DFT results

Li<sub>2</sub>Fe<sub>5</sub>S<sub>8</sub> (P-4, no. 81) by r²SCAN+rVV10 → computed least direct gap 0.51 eV
Tl2SeBr4 (I4/mmm) by hybrid DFT (HSE06) → computed least direct gap 2.58 eV
La<sub>2</sub>FeN<sub>3</sub> (Immm, no. 71) by DFT (r2SCAN) → computed least direct gap 0.66 eV
ZnMnPN<sub>3</sub> (P2<sub>1</sub>, no. 4) by r²SCAN+rVV10 → computed least direct gap 2.55 eV
LiOH·2H2O (P4mm) by r²SCAN+rVV10 → computed least direct gap 5.11 eV
NaTaF6 (Fm-3m) by r²SCAN0 → computed least direct gap 10.05 eV, density 3.66 g/cm³, energy above competing phases -72 meV/atom
samarium oxide (R-3c, no. 167) by hybrid DFT (HSE06) (remark: 4f levels left out) → computed least direct gap 5.75 eV [measured: Sm2O3 (cubic, Ia-3): band gap 5.0 eV]
RbGeCl3 (Pm-3m) by hybrid DFT (HSE06) → computed least direct gap 1.12 eV [measured: RbGeCl3 (P21/m): optical gap 3.9 eV (powder, UV-visible absorption edge)]
LiSiAsTe (Pca2<sub>1</sub>, no. 29) by hybrid DFT (HSE06) → computed least direct gap 2.32 eV
CsYCdS<sub>3</sub> (R3m, no. 160) by hybrid DFT (HSE06) → computed least direct gap 3.26 eV
Rb<sub>2</sub>UTcO<sub>6</sub> (Fm-3m, no. 225) by DFT (r2SCAN) → computed least direct gap 0.68 eV
YAuTe<sub>2</sub> (Pmn2<sub>1</sub>, no. 31) by hybrid DFT (HSE06) → computed least direct gap 0.93 eV
LiAgZn2F6 (No. 71) by hybrid DFT (HSE06) → computed least direct gap 3.78 eV
BaHgO<sub>2</sub> (P-31m, no. 162) by HSEsol → computed least direct gap 3.29 eV, density 7.40 g/cm³, energy above competing phases 70 meV/atom
NaAcF<sub>4</sub> (P3, no. 143) by DFT (r2SCAN) → computed least direct gap 7.66 eV
Cs<sub>2</sub>MgSn (Cmcm, no. 63) by hybrid DFT (HSE06) → computed least direct gap 0.29 eV
Li<sub>2</sub>CaHfO<sub>4</sub> (P2/c, no. 13) by hybrid DFT (HSE06) → computed least direct gap 6.43 eV
Sb4Si3S12 (P23) by hybrid DFT (HSE06) → computed least direct gap 1.51 eV
GaAlGe<sub>2</sub>Te<sub>2</sub> (P-3m1, no. 164) by DFT (r2SCAN) → computed least direct gap 0.83 eV
potassium tetrachloroferrate(III) (P1, no. 1) by r²SCAN+U+rVV10 → computed least direct gap 2.69 eV
PdPt<sub>3</sub>S<sub>4</sub> (Cmmm, no. 65) by HSEsol → computed least direct gap 1.53 eV, computed band gap with spin-orbit coupling 1.21 eV, density 9.35 g/cm³, energy above competing phases 1 meV/atom
Li<sub>2</sub>CuF<sub>4</sub> (C2/c, no. 15) by DFT (r2SCAN) → computed least direct gap 1.71 eV
2H-molybdenum diselenide (P6<sub>3</sub>/mmc, no. 194) by hybrid DFT (HSE06) → computed least direct gap 1.78 eV [measured: smallest direct gap 1.69 eV (2H, single crystal, 77 K, A exciton series limit, E perpendicular to c, exciton absorption series)]
thorium oxytelluride (P4/nmm, no. 129) by hybrid DFT (HSE06) → computed least direct gap 1.42 eV [measured: optical gap 1.45 eV (at an unstated temperature, by optical absorption, on a single crystal)]
PH<sub>4</sub>Cl (P4/nmm, no. 129) by r²SCAN+D4 → computed least direct gap 5.01 eV
boron oxide (Cc, no. 9) by DFT (r2SCAN) → computed least direct gap 7.05 eV
Na<sub>2</sub>LiAlP<sub>2</sub> (P-4m2, no. 115) by hybrid DFT (HSE06) → computed least direct gap 2.15 eV
TlFeO2 (No. 122) by hybrid DFT (HSE06) → computed least direct gap 3.32 eV, density 7.25 g/cm³
Cs2CdHf2O6 (I4/mmm) by hybrid DFT (HSE06) → computed least direct gap 4.32 eV, density 6.96 g/cm³, energy above competing phases 69 meV/atom
Li<sub>3</sub>YMo<sub>2</sub>O<sub>6</sub> (C2/m, no. 12) by r²SCAN+U → computed least direct gap 3.82 eV
LiMgAlAs<sub>2</sub> (P-4m2, no. 115) by hybrid DFT (HSE06) → computed least direct gap 1.51 eV
Tl<sub>4</sub>(OCN)Cl<sub>3</sub> (P4mm, no. 99) by hybrid DFT (HSE06) → computed least direct gap 3.20 eV